Computed values

TaNb2N3 (Amm2, no. 38), uniaxial strain ∥ [010]: +4.5% | PBEsol | lattice parameter a: 2.846 Å | lattice constant b: 3.063 Å | lattice constant c: 15.02 Å | density: 10.37 g/cm³ | average nearest-neighbor distance: 2.203 Å | minimum first-shell coordination distance d_min of N: 2.187 Å
NbMo2CrN4 (P2/m), +1.5% uniaxial strain along [100] | PBEsol | magnetic moment per atom: 0.05 μB/atom
Ni3CuAl4 (P4/mmm, no. 123) | PET-OMat-S (machine-learned potential) | incompressibility: 148 GPa
LaN3O6 (R3m), -1.2% biaxial strain in the (0001) plane | PBEsol | mean atomic volume: 13.0 Å³ per atom
IrPtNi2Si4 (Pm, no. 6), -1% (100) biaxial strain | MACE-MPA-0 (machine-learned potential) | mean atomic volume: 13.5 Å³ per atom
CdZnGa4O8 (F-43m, no. 216) | LDA | conduction-band effective mass: 0.22 mₑ
In2GaAlO6 (P-6m2, no. 187), -1.5% (0001) biaxial strain | PBE | lattice parameter a: 3.279 Å | lattice constant c: 12.28 Å | density: 6.132 g/cm³ | average nearest-neighbor distance: 1.980 Å | minimum first-shell coordination distance d_min of O: 1.893 Å | maximum first-shell bond length around oxygen: 2.195 Å
Na3Li3Cl4I2 (P2/m), -3% biaxial strain in the (100) plane | PBEsol | computed electronic band gap: 2.92 eV
In5GaN6 (R3, no. 146) | GFN1-xTB (tight binding) | incompressibility: 80 GPa
ReTiMo2Te8 (Pmm2, no. 25) | rVV10 | electronic density of states near the Fermi level (within about 0.4 eV): 0.604 states/eV per atom | spin polarization P close to the Fermi level: 2.55 % | largest local spin magnetic moment μ_spin: 0.181 μ_B
ScInGa2O6 (R3), +2.4% biaxial strain in the (0001) plane, other dimensions held | r2SCAN | computed electronic band gap: 2.76 eV
K2RbBiCl6 (Fm-3m, no. 225) | optB88-vdW | computed smallest direct gap: 3.902 eV
In4Ga2PAs5 (C2, no. 5) | r2SCAN (remark: doubtful: it includes the strain energy of another functional's geometry) | heat of formation: -0.40 eV/atom
Pt3Au (Pm-3m, no. 221) | PBEsol | frequency of the lowest Γ-point optical mode (negative values denote imaginary frequencies): 118.0 cm-1
MoSiC2 (P-4m2, no. 115), +1% (001) biaxial strain | PBE | computed electronic band gap: 0.00 eV
trigonal elemental selenium, pressurized to 4 GPa | PBE+D3(BJ) | lattice parameter a: 3.832 Å | lattice constant c: 5.158 Å | density: 5.999 g/cm³ | average nearest-neighbor distance: 2.466 Å | minimum first-shell coordination distance d_min of Se: 2.466 Å | maximum first-shell bond length around selenium: 2.466 Å [measured: Se (gray (metallic), hexagonal, P3121) at ambient pressure: density = 4.81 g/cm³ (293 K); Se (grey, hexagonal (A8), P3121) at ambient pressure: a = 4.364, c = 4.959 Å (293 K)]
Fe2Co2Pd3Ni (P2/m, no. 10), +0.8% (001) biaxial strain | WC | computed electronic band gap: 0.00 eV
In4GaAlN6 (P3m1, no. 156) | PET-OMAD-S (machine-learned potential) | arithmetic mean of the Voigt and Reuss shear moduli: 59.36 GPa | modulus of elasticity (Hill average): 156.7 GPa | elastic constant C11: 224.5 GPa | elastic constant C12: 104.0 GPa | elastic constant C13: 95.14 GPa | elastic constant C33: 267.4 GPa
BaCaTi2O6 (Pmm2, no. 25) | rigid-ion Morse (force field) (remark: doubtful: it relaxed to a cell whose proportions differ from the given one's by over 8%) | mean atomic volume: 12.1 Å³ per atom
ZrMoCS (P-6m2, no. 187), -0.5% (0001) biaxial strain | PBEsol | εzz (z normal to the (0001) plane): 0.413 %
BaSrNiWO6 (F-43m, no. 216), uniaxial strain ∥ [001]: -0.8% | PBEsol | mean atomic volume: 12.4 Å³ per atom
PbGeSi6 (P3m1, no. 156) | PET-MAD-S 1.6 (machine-learned potential) | heat of formation: 0.20 eV/atom
Cd3S2Te (C2/m, no. 12), under +1.5% shear between [010] and [100] | PBE | electronic density of states near the Fermi level (within about 0.4 eV): 0.140 states/eV per atom
NbW2Mo (Pm, no. 6), pressurized to 2 GPa | r2SCAN | electronic density of states near the Fermi level (within about 0.2 eV): 0.389 states/eV per atom | average Fermi velocity: 7.851 10⁵ m/s
δ-TiH2 (Fm-3m) | MACE-MPA-0 (machine-learned potential) (remark: doubtful: the cell is unstable against strain in DFT) | speed of sound (longitudinal, polycrystalline): 7.983 km s⁻¹ | aggregate shear-wave velocity VS: 4.077 km s⁻¹ | Debye temperature from elastic wave velocities: 707.8 K
DyNi4P12 (Im-3, no. 204) | PBE | heat of formation: -0.37 eV/atom
Hf2ZrN2 (R-3m, no. 166) | PET-OMAD-S (machine-learned potential) | heat of formation: -1.64 eV/atom
HfPtS4 (P2/m, no. 10), uniaxial strain ∥ [001]: -4.5% | LDA (VWN) | computed electronic band gap: 0.37 eV
Cr3FeSi4 (R3), +1.2% biaxial strain in the (0001) plane | MACE-MPA-0 (machine-learned potential) | strain energy: 3.867 meV per atom | ⟨σ∥⟩ (tension positive): 4.176 GPa
W5Mo2 (Fmmm, no. 69) | PBE | electronic density of states near the Fermi level (within about 0.2 eV): 0.495 states/eV per atom | arithmetic mean of the Voigt and Reuss shear moduli: 138.5 GPa | modulus of elasticity (Hill average): 358.6 GPa
2H-gallium monophosphide, +1.6% biaxial strain in (10-10), no Poisson relaxation | PBE0@PBE | computed electronic band gap: 2.62 eV [measured: GaP (P63mc): band gap = 2.19 eV (nanostructure, film, 10 K, photoluminescence excitation)]
perovskite SrTaNO2 (I4/mcm, no. 140) | r2SCAN | mean atomic volume: 12.9 Å³ per atom